CoNi$_3$ in P4/mmm by LDA → density of states within about 0.4 eV of the Fermi level 1.427 states/eV per atom, spin polarisation near the Fermi level -55.10 %, largest spin moment on one atom 1.636 μB; vs experimental value: CoNi3 (alloy, Fm-3m): ordered moment = 1.9 μB (for Co, neutron diffuse scattering)
Ca8Zn3Ag in P422 by r2SCAN+SOC → density of states within about 0.4 eV of the Fermi level 0.778 states/eV per atom
Al$_3$MnRh$_2$ in P4/mmm by LDA → density of states within about 0.4 eV of the Fermi level 0.436 states/eV per atom, spin polarisation near the Fermi level -21.86 %, largest spin moment on one atom 2.051 μB
CaLaPt4 in C2/m by HSE06 → density of states within about 0.4 eV of the Fermi level 0.530 states/eV per atom
A15 Nb$_3$Pt by TPSS → density of states within about 0.4 eV of the Fermi level 1.103 states/eV per atom
Rh3Pt3Au2Zn4 in I4/mmm by HSE06 → density of states within about 0.4 eV of the Fermi level 0.446 states/eV per atom
BaCu$_2$NSi$_2$ in Fmmm by LAK → density of states within about 0.4 eV of the Fermi level 0.294 states/eV per atom
Hf6Te3Se in Amm2 by rVV10 → density of states within about 0.4 eV of the Fermi level 0.569 states/eV per atom, shear modulus (Hill average) 33.51 GPa, Young's modulus (Hill average) 82.85 GPa, highest zone-centre vibration of the computed cell 179.9 cm⁻¹, energy of mixing from Hf3Te2 and Hf3Se2 in the I4/mmm structure 6.588 meV/atom, Poisson's ratio (Hill average) 0.236
FeRh$_2$Sn in I4/mmm by PBEsol+SOC (remark: not the ground state) → density of states within about 0.4 eV of the Fermi level 1.259 states/eV per atom, largest spin moment on one atom 3.057 μB, largest orbital moment on one atom, in size 0.129 μB
PbS in R$\bar{3}$m, on the lattice of HgS by rev-vdW-DF2 → density of states within about 0.4 eV of the Fermi level 0.045 states/eV per atom, highest zone-centre vibration of the computed cell 256.3 cm⁻¹
CNTi$_2$ in P3m1 by r²SCAN → density of states within about 0.4 eV of the Fermi level 0.299 states/eV per atom
CGe$_6$Sn in Pm by r²SCAN → density of states within about 0.4 eV of the Fermi level 0.126 states/eV per atom, highest zone-centre vibration of the computed cell 612.9 cm⁻¹